First-principles data

[DFT (r2SCAN)] AgSnBi (space group No. 216), Mg_Ag, 1 in 8: a-axis length = 6.927 Å, average nearest-neighbor distance at the 8-coordinate dopant site = 3.045 Å, volumetric strain based on volume per atom = 0.996 %
[DFT (r2SCAN)] NaO4I (space group No. 15): a-axis length = 7.496 Å, cell length b = 11.76 Å, c-axis lattice parameter = 5.302 Å, volumetric mass density = 4.296 g/cm^3, average nearest-neighbor distance ⟨d_NN⟩ = 1.899 Å, β (conventional cell) = 135.0 deg; vs experiment: NaO4I (H0_4, tetragonal, I41/a): density = 4.174 g/cm³
[DFT (r2SCAN)] cubic hafnium(IV) nitride (space group No. 220), F_N, 1 in 16: a-axis length = 6.755 Å, average nearest-neighbor distance at the 9-coordinate dopant site = 2.563 Å, volumetric strain based on volume per atom = 2.064 %
[DFT (r2SCAN)] Pt2CuS4 (space group No. 10), Zn_Cu, 1 in 4: a-axis length = 6.261 Å, cell length b = 6.935 Å, c-axis lattice parameter = 6.488 Å, average nearest-neighbor distance at the 4-coordinate dopant site = 2.364 Å, volumetric strain based on volume per atom = 1.046 %
[DFT-PBEsol] SrMg9Y2 (space group No. 12), Ca_Mg (site 2 of 3), 1 in 27: a-axis length = 10.59 Å, cell length b = 6.114 Å, c-axis lattice parameter = 10.50 Å, average nearest-neighbor distance at the 6-coordinate dopant site = 3.206 Å, volumetric strain based on volume per atom = 1.603 %
[hybrid DFT (HSE06)] SrLa2ZrO6 (space group R3), N substituting for O (next to 1 Zr), 16.7% N: a-axis length = 6.021 Å, c-axis lattice parameter = 15.56 Å, average distance from the dopant site to its nearest neighbor = 2.213 Å, volumetric strain based on volume per atom = 2.751 %
[DFT (r2SCAN)] Ba2TiMoO6 (space group No. 139): a-axis length = 5.684 Å, c-axis lattice parameter = 8.026 Å
[DFT (r2SCAN)] TiTa5Al2C4 (space group P3m1), Hf substituting for Ti, 1 in 4: a-axis length = 3.105 Å, c-axis lattice parameter = 19.04 Å, average nearest-neighbor distance at the 3-coordinate dopant site = 2.194 Å, volumetric strain based on volume per atom = 0.752 %
[DFT (r2SCAN)] VNi14Ge (space group P4/mmm) (remark: doubtful): a-axis length = 4.966 Å, c-axis lattice parameter = 6.978 Å
[DFT (r2SCAN)] Cu2CdSiS4 (space group Pmn21): a-axis length = 7.611 Å, cell length b = 6.440 Å, c-axis lattice parameter = 6.239 Å; vs experiment: a = 7.6, b = 6.48, c = 6.25 Å (diffraction, on the paper's own axes)
[DFT (r2SCAN)] VMoN2 (space group No. 187), Ta_V, 1 in 9: a-axis length = 2.820 Å, c-axis lattice parameter = 5.484 Å, average nearest-neighbor distance at the 6-coordinate dopant site = 2.132 Å, volumetric strain based on volume per atom = 1.446 %
[DFT (r2SCAN)] chalcopyrite zinc silicon phosphide, Pb_Si, 1 in 8: a-axis length = 5.416 Å, c-axis lattice parameter = 10.60 Å, average nearest-neighbor distance at the 4-coordinate dopant site = 2.542 Å, volumetric strain based on volume per atom = 2.969 %
[DFT (r2SCAN)] LiLa2FeO6 (space group No. 148), Hf_La, 1 in 8 (remark: not the ground state): a-axis length = 5.455 Å, c-axis lattice parameter = 13.10 Å, average nearest-neighbor distance at the 9-coordinate dopant site = 2.438 Å, volumetric strain based on volume per atom = 0.356 %
[DFT (r2SCAN)] TiS (titanium monosulfide) (space group No. 187), Sn_Ti, 1 in 18: a-axis length = 3.286 Å, c-axis lattice parameter = 3.253 Å, average nearest-neighbor distance at the 6-coordinate dopant site = 2.649 Å, volumetric strain based on volume per atom = 2.552 %
[rVV10] Bi8Se3 (space group C2/m): a-axis length = 7.738 Å, cell length b = 4.455 Å, c-axis lattice parameter = 21.66 Å
[DFT (r2SCAN)] TaMo3S4Se4, P_S (site 2 of 4) in a sheet, 1 in 12: a-axis length = 3.311 Å, cell length b = 11.43 Å, vertical height h between the lowest and highest atoms = 3.511 Å, average nearest-neighbor distance at the 3-coordinate dopant site = 2.375 Å, change in the in-plane area per atom = 0.406 %
[DFT (r2SCAN)] ordered NbWGe1.5Si2.5 (space group No. 25), Sb_Ge (site 2 of 3), 1 in 6: a-axis length = 4.676 Å, cell length b = 4.678 Å, c-axis lattice parameter = 8.153 Å, average nearest-neighbor distance at the 10-coordinate dopant site = 2.758 Å, volumetric strain based on volume per atom = 1.953 %
[DFT (r2SCAN)] In7As2Sb5 (space group No. 12), Ge_As, 1 in 6: a-axis length = 7.201 Å, cell length b = 4.172 Å, c-axis lattice parameter = 25.00 Å, average nearest-neighbor distance at the 6-coordinate dopant site = 2.873 Å, volumetric strain based on volume per atom = 0.072 %
[DFT (r2SCAN)] Mg2InBi (space group P4/mmm): a-axis length = 4.864 Å, c-axis lattice parameter = 4.212 Å
[DFT (r2SCAN)] ScCoFeGe2 (space group No. 119), Zn_Fe, 1 in 5: a-axis length = 3.875 Å, c-axis lattice parameter = 9.889 Å, average nearest-neighbor distance at the 4-coordinate dopant site = 2.413 Å, volumetric strain based on volume per atom = 1.262 %
[DFT (r2SCAN)] ordered Al0.5Ga0.5 (space group No. 38), Mg_Al (next to 8 Al and 2 Ga), 1 in 15: a-axis length = 8.858 Å, cell length b = 2.782 Å, c-axis lattice parameter = 8.631 Å, average nearest-neighbor distance at the 10-coordinate dopant site = 2.896 Å, volumetric strain based on volume per atom = 0.947 %
[DFT (r2SCAN)] Zr4AuAs (space group No. 124), Ti_Zr, 1 in 16: a-axis length = 6.635 Å, c-axis lattice parameter = 5.530 Å, average nearest-neighbor distance at the 5-coordinate dopant site = 2.823 Å, volumetric strain based on volume per atom = -1.030 %
[DFT (r2SCAN)] MgPbSSe (space group No. 10), Te_Se, 1 in 8: a-axis length = 7.008 Å, cell length b = 4.037 Å, c-axis lattice parameter = 7.166 Å, average nearest-neighbor distance at the 6-coordinate dopant site = 2.996 Å, volumetric strain based on volume per atom = 1.822 %
[DFT (r2SCAN)] MgCu4In (space group No. 216): a-axis length = 6.986 Å; vs experiment: a = 7.059 Å (diffraction)